compound; space group; case; functional; remark; result; expt.
SrGeSe3; C2/m, monoclinic; neutral vacancy on the Sr sublattice (V_Sr), supercell of 30 atoms; DFT-HSE06; doubtful: a hybrid seldom loses a moment, so this one has probably kept a false state from its start; "calculated widest DOS gap near the Fermi level EF 1.584 eV; calculated HOMO-LUMO gap 0.342 eV; net spin magnetisation per cell 0.000 Bohr magnetons; largest on-site spin moment 0.223 Bohr magnetons"; -
Sc4N2Se3; C2/m; neutral Sc interstitial, 27-atom cell; DFT-r2SCAN; -; "calculated widest DOS gap near the Fermi level EF 1.337 eV; calculated HOMO-LUMO gap 0.000 eV"; -
Sc3AuO6; P-1, triclinic; neutral vacancy on the O sublattice (V_O) (next to 4 Sc), supercell of 30 atoms; DFT-HSE06; -; "calculated widest DOS gap near the Fermi level EF 2.624 eV; calculated HOMO-LUMO gap 2.624 eV"; -
Al3P2Sb; Imm2, orthorhombic; -; DFT-PBEsol; -; "calculated widest DOS gap near the Fermi level EF 0.613 eV; calculated HOMO-LUMO gap 0.613 eV"; -
Al4NP3; R3m, rhombohedral; As at the P position (As_P) (site 3 of 3), site fraction 1/12; DFT-HSE06; -; "calculated widest DOS gap near the Fermi level EF 1.080 eV; calculated HOMO-LUMO gap 1.080 eV"; -
CaBi2SnO6; R3; Ti substituting for Sn, 1 in 4; HSE12s; -; "calculated widest DOS gap near the Fermi level EF 4.207 eV; calculated HOMO-LUMO gap 4.207 eV"; -
Ga3AlBAs5; Cm; Sn substituting for Ga (site 2 of 3), 1 in 15; HSE06+SOC; doubtful: the cells may be in different spin or electronic states, so their differences needn't come from the stated change; calculated widest DOS gap near the Fermi level EF 0.867 eV; -
chalcopyrite-type ZnSnP2; -; Hf at the Zn position (Hf_Zn), site fraction 1/8; r2SCAN+D3(BJ)-ATM; doubtful: the moment doesn't fit the electron count, so bands are partly filled on this k-mesh; "calculated widest DOS gap near the Fermi level EF 0.790 eV; calculated HOMO-LUMO gap 0.000 eV"; undoped ZnSnP2 (chalcopyrite, I-42d): band gap 1.45 eV
Ca4Bi6O13; Pm; K substituting for Ca, 1 in 8; DD-PBE0; doubtful; calculated widest DOS gap near the Fermi level EF 1.821 eV; undoped Ca4Bi6O13 (Amm2): band gap 2.82 eV (powder, diffuse reflectance)
TlSbSe2; P1, triclinic; As at the Se position (As_Se) (site 1 of 8), site fraction 1/16; DFT-HSE06; -; "calculated widest DOS gap near the Fermi level EF 0.667 eV; calculated HOMO-LUMO gap 0.000 eV"; undoped TlSbSe2 (monoclinic, P21): band gap 0.82 eV (single crystal)
Pb4Sn4Se3Te5; Cm; -; SG4; -; "calculated widest DOS gap near the Fermi level EF 0.229 eV; calculated HOMO-LUMO gap 0.229 eV"; -
RhTe6Br3; R-3c, rhombohedral; -; rev-vdW-DF2; -; "calculated widest DOS gap near the Fermi level EF 0.954 eV; calculated HOMO-LUMO gap 0.954 eV"; -